Q: What does HSE give for Na3Li3Sb2 (P-3m1)?
A: The calculated band gap is 1.40 eV.

Q: What does r²SCAN give for KNi12Be8CdAs4 (Pmmm, orthorhombic)?
A: The shear modulus is 39 GPa and the Young's modulus is 101 GPa.

Q: What does r²SCAN give for the (2 1 1) facet of B2 nickel monoaluminide (nonmagnetic calculation)?
A: The work function is 4.69 eV.
In the lab, NiAl (Pm-3m) shows a work function of 4.8 eV (single crystal, (110) face).

Task: estimate the HSE result for zinc dibromide (R-3m, rhombohedral).
Answer: calculated band gap 4.42 eV

Task: estimate the a learned potential, on a structure that the potential relaxed and DFT didn't result for AgLa7Ni8O32 (P1).
Answer: volume by a learned potential, on a structure that it relaxed and DFT didn't 12.80 Å³ per atom, formation energy by a learned potential, on a structure that it relaxed and DFT didn't -1.661 eV per atom and energy above rivals by a learned potential, on a structure that it relaxed and DFT didn't 245 meV per atom

Q: What does r²SCAN give for AgHgRu2O7 (Imma, orthorhombic) (remark: the magnetic order is undecided)?
A: The magnetic moment is 0.00 μB/atom.

Task: estimate the r²SCAN result for LaSn (Pnma).
Answer: formation energy -0.92 eV/atom

Q: What does GGA-PBEsol give for HfZrPd (P4/nmm, tetragonal)?
A: The volume is 19.1 Å³/atom.